rock salt HfN, at a pressure of 4 GPa; DFT-PBE; cell volume per atom: 11.6 Å3/atom; vs observed: HfN (Fm-3m) at ambient pressure: volume = 11.53 Å³/atom (diffraction)
orthorhombic MnNiO$_4$V (Cmcm); PBE+U; cell volume per atom: 12.1 Å3/atom
cubic AlPtZn (F-43m); DFT-PBE; cell volume per atom: 17.6 Å3/atom
orthorhombic Ge$_2$HfO$_8$Si (Pmmm); DFT-PBE; cell volume per atom: 10.2 Å3/atom